Computed values

cubic Pd (#225), (001) face, 3.9 Å film
functional: rVV10
electronic density of states near the Fermi level (within about 0.2 eV): 2.061 states/eV per atom

tetragonal PtNiSi2 (#99)
functional: DFT (PBEsol)
electronic density of states near the Fermi level (within about 0.4 eV): 0.251 states/eV per atom

Pt3Se2Te4 (Cm)
functional: DFT (PBE)
electronic density of states near the Fermi level (within about 0.4 eV): 0.339 states/eV per atom

monoclinic Cr3S4 (#12), (001) face, 10.4 Å film
functional: DFT (PBE)
remark: not the ground state
vacuum work function: 4.83 eV

orthorhombic LiAgF2 (#31), (100) face, 4.7 Å film
functional: PET-MAD-S 1.6 (machine-learned potential)
surface energy per unit area: 0.48 J m⁻²

rhombohedral IrPt (#166), neutral vacancy on the Pt sublattice, 32-atom cell
functional: DFT (PBEsol)
electronic density of states near the Fermi level (within about 0.4 eV): 1.268 states/eV per atom

stishovite (SiO2) (#136), N dopant on an O site, 1 in 16
functional: SevenNet-l3i5 (machine-learned potential)
ΔE_sub: 4.97 eV

ilmenite-type ZnGeO3
functional: HSE06@PBE
calculated band gap: 4.27 eV

monoclinic Cd4ZnSe3S2 (#8)
functional: PET-OMAD-S (machine-learned potential)
transverse acoustic velocity v_T in polycrystalline form: 1.836 km/s
Debye temperature Θ_D from the average sound velocity: 209.1 K

α-Si3N4, Fe dopant on a Si site (site 1 of 2), 1 in 12
functional: DFT (PBEsol)
net μ_spin per cell: 4 Bohr magnetons
maximum atom-resolved spin moment: 3.250 Bohr magnetons

galena (PbS) (Fm-3m)
functional: DFT (r2SCAN)
mean atomic volume: 26.7 A^3/atom
experiment: volume = 25.86 Å³/atom (120 K, diffraction)

monoclinic Cd2HfSnO6 (#8)
functional: revPBE
remark: doubtful
harmonic mean of the directional hole effective masses: 2.718 m0

orthorhombic RuCo3Ni2 (#47), (110) face, 4.1 Å film
functional: DFT (r2SCAN)
remark: doubtful: it includes the strain energy of another functional's geometry
surface energy per unit area: 2.13 J m⁻²

trigonal NbSi2 (#151), Zr dopant on a Nb site, 1 in 9
functional: DFT (PBEsol)
ΔE_sub: 0.07 eV

orthorhombic GeSi3O8 (#71)
functional: PBE+D3
calculated widest DOS gap near the Fermi level E_F: 3.764 eV
calculated HOMO-LUMO gap: 3.764 eV

monoclinic Hf4TiS10 (#12)
functional: PBE+D3(BJ)
calculated band gap: 0.40 eV

orthorhombic ScVSi2 (#31), (100) face, 7.2 Å film
functional: DFT (PBE)
surface energy per unit area: 1.68 J m⁻²

W2SSe3 (P3m1), neutral Li interstitial, 24-atom cell, from the pure elements
functional: DFT (PBEsol)
remark: doubtful: it includes the strain energy of another functional's geometry
E_form: -0.09 eV

tetragonal Fe2CoNi (#123), Ga dopant on a Co site, 12.5% Ga
functional: DFT (r2SCAN)
electronic density of states near the Fermi level (within about 0.4 eV): 0.760 states/eV per atom
spin polarisation of the electronic states near the Fermi level: -63.58 %
net μ_spin per cell: 59.99 Bohr magnetons
maximum atom-resolved spin moment: 2.801 Bohr magnetons

monoclinic NaSbO2 (#15), (001) face, 10.9 Å film
functional: DFT (r2SCAN)
E_vac − E_CBM: 2.90 eV

triclinic Hf3ZrTi2N6 (#2), vanadium dopant on a Ti site, 1 in 4
functional: DFT (PBEsol)
electronic density of states near the Fermi level (within about 0.4 eV): 0.370 states/eV per atom
spin polarisation of the electronic states near the Fermi level: -0.13 %
maximum atom-resolved spin moment: 0.762 Bohr magnetons

BiSbTe3 (P2/m), sheet, 2 layers
functional: hybrid DFT (HSE06)
calculated minimum direct band gap: 0.748 eV

Ta4NbMoC6 (Cm)
functional: DFT (PBEsol)
remark: doubtful: the cell and its end members may not have kept one structure
energy relative to the composition-weighted average of Ta2MoC3 and Ta2NbC3 in their C2/m forms: -1.248 meV atom⁻¹

orthorhombic WMo3 (#71), (010) face, 6.7 Å film
functional: DFT (r2SCAN)
electronic density of states near the Fermi level (within about 0.2 eV): 0.877 states/eV per atom

rock-salt TiN, (001) face, 10.5 Å film
functional: AM05
electronic density of states near the Fermi level (within about 0.2 eV): 0.404 states/eV per atom

NaCl-type CsI, (001) face, 7.6 Å film
functional: DFT (r2SCAN)
ionization potential: 5.70 eV
experiment: CsI (Pm-3m): ionisation energy = 6.45 eV (photoelectric threshold)

cubic spinel CdIn2O4, neutral In-on-Cd antisite, 28-atom cell, from the pure elements
functional: PET-OMat-S (machine-learned potential)
E_form: -0.32 eV

2H-BaMnO3 (#194)
functional: DFT (PBEsol)
mean atomic volume: 13.3 A^3/atom
experiment: volume = 13.54 Å³/atom (diffraction)

rhombohedral Cd5ZnSe6 (#146)
functional: DFT (PBE)
lattice constant a: 7.491 Å
unit-cell edge length c: 21.20 Å

tetragonal Bi2O2Te (#139)
functional: r2SCAN+D4
remark: doubtful: it includes the strain energy of another functional's geometry
ΔE_f: -1.05 eV/atom

monoclinic Al2InGa5As8 (#8)
functional: HSE03
remark: doubtful: it includes the strain energy of another functional's geometry
energy relative to the composition-weighted average of In3Ga5As8 and Al3Ga5As8 in their Cm forms: 1.445 meV atom⁻¹

beta-MoB, (001) face, 6.1 Å film
functional: DFT-LDA
surface energy per unit area: 4.09 J m⁻²